Computed values

PET-OMAD-S (machine-learned potential) predicts that a 2D sheet of Ge4P2BrCl (+6% uniaxial strain in its plane, at right angles to a shortest lattice vector) has a total energy per atom referenced to zero strain of 6.921 meV/atom and a uniaxial stress (tension positive) of 1.726 N/m. PW91 predicts that SnCs2ClI5 (space group I4mm) (at 4 GPa) has a calculated bandgap energy of 0.0 eV. MACE-MPA-0 (machine-learned potential) gives TaPb2LaO6 (space group C2/m) (+2.4% biaxial strain in the (001) plane) a total energy per atom referenced to zero strain of 6.868 meV/atom and a ⟨σ_∥⟩ (tension positive) of 2.796 GPa. LDA predicts that a 2D sheet of Sn2Sc2S5 (on the lattice of Sc2Ge2S5) has a workfunction of 6.1 eV. rVV10 gives SbBN2 (space group P-6m2) (on the lattice of AlBN2) a frequency of the lowest Γ-point optical mode (negative values denote imaginary frequencies) of -1123 cm-1. MACE-MPA-0 (machine-learned potential) gives NiNb7Si8 (space group Pm) a G_H of 59.68 GPa, a Hill-averaged Young's modulus of 160.8 GPa, a Poisson's ratio (Voigt–Reuss–Hill average) of 0.347, a speed of sound (longitudinal, polycrystalline) of 6.278 km/s, a shear sound speed (polycrystalline) of 3.036 km/s and a Debye temperature from elastic wave velocities of 412.2 K. TPSS gives Sn3SiO8 (space group R-3) (+3% biaxial strain in the (10-10) plane) a calculated bandgap energy of 0.6 eV. PET-OMAD-S (machine-learned potential) gives a 2D sheet of GeSe (+4.8% uniaxial strain along a shortest lattice vector) a total energy per atom referenced to zero strain of 7.435 meV/atom and a uniaxial stress (tension positive) of 1.258 N/m. rev-vdW-DF2 predicts that ZnSn2MgO4 (space group Imm2) (at 3 GPa) has a calculated bandgap energy of 1.4 eV. PBE gives PtK2C2 (space group P-3m1) (+3% uniaxial strain along [11-20]) (remark: doubtful) a m_e* of 0.25 m₀. GFN1-xTB (tight binding) predicts that a sheet of WSe2 (+1% biaxial strain in its plane) has a total energy per atom referenced to zero strain of 2.369 meV/atom and an avg. in-plane σ_2D (tension > 0) of 1.186 N/m. PBE predicts that PdRu4 (space group P-3m1) has a V/N of 14 A^3/atom. r2SCAN+D3(BJ) predicts that TaSnTiS6 (space group P3m1) (-1% biaxial strain in the (0001) plane) has a strain along the (0001) plane normal of 0.521 %. EAM (force field) predicts that Fe6PtPd (space group P4/mmm) (remark: without LO-TO splitting) has a maximum zone-center phonon frequency (no LO-TO splitting) of 254 cm-1. PBEsol gives pyrochlore Mo2Y2O7 a density of electronic states g(E) within roughly 0.4 eV on either side of the Fermi level of 0.305 states/eV per atom, a degree of spin polarisation around E_F of 74.11 % and a maximum atom-resolved spin moment of 1.686 μB. PBE+D3(BJ) gives WSeTe (space group P-6m2) (+0.75% biaxial strain in the (0001) plane) (remark: doubtful) an ε_s of 16. r2SCAN predicts that IrRe3 (space group I4/mmm) (+2% biaxial strain in the (001) plane, other dimensions held) has a nearest-neighbor distance averaged over all atoms of 2.768 angstrom, a minimum first-shell distance around Ir of 2.768 angstrom and a longest Ir bond length in the first coordination shell of 2.795 angstrom. PET-OMAD-S (machine-learned potential) predicts that hcp Fe (space group P63/mmc) (-3% uniaxial strain along [11-20]) has a total energy per atom referenced to zero strain of 14.52 meV/atom and a tension-positive uniaxial stress of -16.24 GPa. MACE-MPA-0 (machine-learned potential) gives CsCl-type AgMg a G_H of 23.39 GPa, a Hill-averaged Young's modulus of 61.81 GPa, a single-crystal elastic constant C11 of 70.63 GPa, a single-crystal elastic constant C12 of 51.25 GPa and a single-crystal elastic constant C44 of 41.57 GPa. Experimentally, AgMg (Pm-3m) has a C11 of 84 GPa (B2, single crystal, 298 K), a C12 of 56.4 GPa (at 300 K, by ultrasonic pulse-echo, on a single crystal) and a C44 of 49.4 GPa (beta', single crystal, 200 K). Tersoff (force field) predicts that Ge7Si3 (space group R3m) has a G_H of 56.82 GPa, a Hill-averaged Young's modulus of 138.4 GPa, a single-crystal elastic constant C11 of 165.2 GPa, a single-crystal elastic constant C12 of 44.45 GPa, a single-crystal elastic constant C13 of 36.30 GPa and a single-crystal elastic constant C33 of 172.5 GPa. PBE gives rock-salt CsI (+1.5% biaxial strain in the (001) plane) a frequency of the lowest Γ-point optical mode (negative values denote imaginary frequencies) of 47.41 cm-1. rSCAN gives rock-salt InN (space group Fm-3m) a V/N of 13 A^3/atom. Measurements on InN (P63mc) find a volume of 15.39 Å³/atom (diffraction). PBEsol+U predicts that TiZrO4 (space group Pc) (on the lattice of HfZrO4) has a m_e* of 1.42 m₀. GW (G₀W₀@PBE) gives SnSiC2 (space group P63mc) (+1.5% uniaxial strain along [11-20]) a calculated minimum direct band gap of 3.104 eV.